Calculated properties

Ho2CoGa8 (P4/mmm) by DFT-r2SCAN (remark: 4f levels left out) → calculated E_g 0.0 eV
Sn₃Te₄ (R3̄m, #166) by DFT-r2SCAN → density ρ 6.27 g/cm^3, decomposition energy (negative if stable) -2 meV per atom, atomization energy per atom 2.91 eV/atom, DOS(E_F) 0.51 per eV per atom
beta-GaO(OH) (Pmn21) by HSE06+D3 → average volume per atom 8 Å^3/atom; vs observed: GaO(OH) (Pnma): volume 8.19 Å³/atom (diffraction)
open-framework Si (Si24), niobium on a lattice site by the study of a defect (r2SCAN, against HSE06's band edges) → mid-gap defect formation energy in the most favourable chemical-potential limit 4.41 eV, formation energy of the defect on its preferred site (Fermi level at midgap, most favourable chemical potentials) 4.41 eV
ZrNbN (P4/nmm) by r2SCAN, quasi-harmonic to first order → α_V/3 at 300 K (r2SCAN) 5.5 10⁻⁶/K, r2SCAN average linear TEC in the range 300–1000 K 6.2 10⁻⁶/K, average Grüneisen parameter at 300 K (r2SCAN) 1.37, (∂P/∂T)_V at 300 K (r2SCAN) 3.35 MPa/K
La₃O₃Se(112̄3) (R3̄, #148) by DFT-r2SCAN (remark: on (11−23), next to La) → DFT-r2SCAN energy of side-by-side H₂ dissociation products -1.92 eV
FeCo₂ (I4/mmm, #139) by DFT-r2SCAN → B_0 200 GPa
Pd₄ZnIn₃ (P4/mmm, #123) by DFT-r2SCAN → B_0 139 GPa
chalcopyrite CuGaTe2 (I-42d) by r2SCAN+rVV10 → average volume per atom 27 Å^3/atom
Ba₂MgZr₃O₉(0 0 1) (P4/mmm, #123) by band alignment (HSE06, as a correction to r2SCAN+rVV10) (remark: the crystal distorts in a learned potential) → HSE06 limiting barrier height for carriers from GaAs 0.74 eV, HSE06 valence band offset (hole barrier) from GaAs at the most stable surface 1.74 eV, electron injection barrier from GaAs at the most stable face (HSE06) 0.74 eV
MgCuSn (F-43m) by RPBE (remark: +1.11 eV on another face) → difference in energy of adsorption (H minus S) at the GGA-RPBE level 1.59 eV
olivine-type Mg2SiS4 (Pnma) by DD-r2SCANH → calculated E_g 4.8 eV
Er₂Sn₂O₇ pyrochlore by r2SCAN+rVV10 → density ρ 8.29 g/cm^3, decomposition energy (negative if stable) -52 meV per atom
CeZnPO (R-3m) by DFT-r2SCAN → density ρ 5.84 g/cm^3, decomposition energy (negative if stable) -73 meV per atom, atomization energy per atom 4.96 eV/atom
SrCa₃O₄ (Pm3̄m, #221) by DFT-r2SCAN → net magnetic moment μ 0.0 μ_B/atom
Ba₂Nb₅O₉ (P4/mmm, #123), beryllium in an interstitial position by DFT-r2SCAN → E_bind (single Be interstitial) -2.38 eV, excess volume of the cell with one added Be atom over the pristine cell 8.8 Å³, change in the cell's net magnetic moment due to a single beryllium interstitial 0.00 μ_B
ScPd₄Au₄(0 0 1) (I4/mmm, #139) by DFT-r2SCAN → vacuum work function 4.7 eV
ZnBeSi₂N₄ (Pc, #7) by r2SCAN+rVV10 → average volume per atom 9 Å^3/atom
BaCu₃Se₃ (Pm3̄n, #223) by r2SCAN+rVV10 → B_0 69 GPa
Ag2CdSiSe3S (Cm) by DFT-r2SCAN → ion-clamped dielectric constant (r²SCAN) 6.84
MoNiP₂ (P6₃/mmc, #194), aluminum in an interstitial position by DFT-r2SCAN → change in the cell's net magnetic moment due to a single aluminum interstitial 0.00 μ_B
ZnInGaO4 (R3m) by DD-r2SCANH with spin-orbit coupling → E_g^dir − E_g (DD-r2SCANH) 0.00 eV
Mn₄Co₈Ga₃As (R3̄m, #166) by DFT-r2SCAN → average volume per atom 11 Å^3/atom
α-Ta₅Si₃(3 1 0) by DFT-r2SCAN → vacuum work function 4.1 eV
Tl₂AgNbS₄ (Fddd, #70) by HSE06 with spin-orbit coupling → minimum direct gap minus fundamental gap from HSE06 with spin-orbit coupling 0.05 eV, E_g(HSE06) − E_g(HSE06+SOC) 0.10 eV
Cs₂Pt(BrO₃)₆ (R3̄, #148) by DFT-HSE06 → calculated minimum direct energy gap 4.22 eV
Nb₂Mo₂AlC₃ (P6₃/mmc, #194) by DFT (LDA) → density ρ 7.60 g/cm^3, decomposition energy (negative if stable) 18 meV per atom, DOS(E_F) 0.49 per eV per atom
Mn₃Fe₂Ge₃ (P6₃/mcm, #193), chlorine in an interstitial position by DFT-r2SCAN → E_bind (single Cl interstitial) -0.84 eV, excess volume of the cell with one added Cl atom over the pristine cell 23.3 Å³, change in the cell's net magnetic moment due to a single chlorine interstitial 1.98 μ_B
Sc₆IrAg₅ (Cmmm, #65) by DFT-r2SCAN → average volume per atom 19 Å^3/atom
Sm₃BiO₆ (Ia3̄, #206) by DFT-r2SCAN → modulus of rigidity (G) 52 GPa, Young's modulus 139 GPa
Sr₃W₂O₉ (C2/c, #15), beryllium in an interstitial position by the study of a defect (r2SCAN, against HSE06's band edges, with one trapped carrier's self-interaction removed) → mid-gap defect formation energy in the most favourable chemical-potential limit -0.83 eV, formation energy of the interstitial with the Fermi level at midgap, referenced to the pure element -3.15 eV
Tb₃GaS₂ (Immm, #71) by DFT-HSE06 → ΔH_f -1.7 eV/atom